Lattice constant a: theory against experiment

Cs2NaFeCl6 double perovskite
- calculated, hybrid DFT (HSE06): 10.45 Å
- experiment: 10.333 Å (X-ray powder diffraction)
- experiment: 10.34 Å (295 K, powder X-ray diffraction)
- experiment: 10.278 Å (30 K, neutron powder diffraction)
- experiment: 10.34 Å (300 K, diffraction)

Tl2As2SnS6 (P-3)
- calculated, DFT (r2SCAN): 6.715 Å
- calculated, DFT (PBEsol): 6.652 Å
- calculated, DFT (PBE): 6.765 Å
- experiment: 6.706 Å (single crystal, 293 K, single-crystal X-ray diffraction)
- experiment: 6.68 Å (diffraction)

CeRh2Si2 (I4/mmm)
- calculated, DFT (PBEsol): 4.039 Å
- experiment: 4.09 Å (ThCr2Si2-type tetragonal, literature value)

B2 NbRu
- calculated, DFT (PBEsol): 3.137 Å
- calculated, DFT (PBE): 3.171 Å
- calculated, DFT (r2SCAN): 3.159 Å
- experiment: 3.176 Å (β austenite, B2, high-temperature phase)

EuCuP (P63/mmc)
- calculated, DFT (LDA): 3.952 Å
- calculated, DFT (PBE): 4.052 Å
- experiment: 4.12 Å (300 K, powder XRD)
- experiment: 4.11 Å (15 K, powder XRD)

K2SO3 (P-3m1)
- calculated, DFT (PBEsol): 5.936 Å
- calculated, DFT (r2SCAN): 5.941 Å
- experiment: 5.915 Å

Eu2PI (R-3m)
- calculated, DFT (PBEsol): 4.269 Å
- experiment: 4.445 Å

TbNi2Si2 (I4/mmm)
- calculated, DFT (PBEsol): 3.914 Å
- experiment: 3.958 Å (diffraction)
- experiment: 3.952 Å (polycrystal, neutron powder diffraction)

LiZnSb (F-43m)
- calculated, DFT (r2SCAN): 6.343 Å
- calculated, DFT (PBEsol): 6.304 Å
- experiment: 6.23 Å (powder)

Th3P4-type Np3As4
- calculated, DFT (PBEsol): 8.354 Å
- experiment: 8.516 Å (Th3P4 type)

Mn2Sb2O7 (Fd-3m)
- calculated, PBE+U: 10.29 Å
- experiment: 10.12 Å (X-ray powder diffraction)

UFe2Ge2 (I4/mmm)
- calculated, DFT (PBEsol): 3.986 Å
- experiment: 4.024 Å (ThCr2Si2 type)

CdI2-type CaI2 (P-3m1)
- calculated, HSE06+D3: 4.517 Å
- experiment: 4.49 Å (CdI2 type)
- experiment: 4.48 Å (diffraction)

Tl3AsO4 (P63)
- calculated, DFT (r2SCAN): 8.738 Å
- calculated, hybrid DFT (HSE06): 9.113 Å
- calculated, DFT (PBEsol): 8.664 Å
- experiment: 8.526 Å (single crystal, 298 K, single-crystal X-ray diffraction)

LaAuSn (P63mc)
- calculated, DFT (PBEsol): 4.752 Å
- calculated, DFT (r2SCAN): 4.761 Å
- experiment: 4.738 Å (LiGaGe-type hexagonal, single crystal, 296 K, single-crystal XRD)

ZrFe6Ge6 (P6/mmm)
- calculated, DFT (PBEsol): 4.971 Å
- calculated, DFT (r2SCAN): 5.064 Å
- calculated, DFT (PBE): 5.064 Å
- experiment: 5.041 Å (diffraction)
- experiment: 5.053 Å (300 K, powder neutron diffraction)
- experiment: 5.065 Å (powder X-ray diffraction)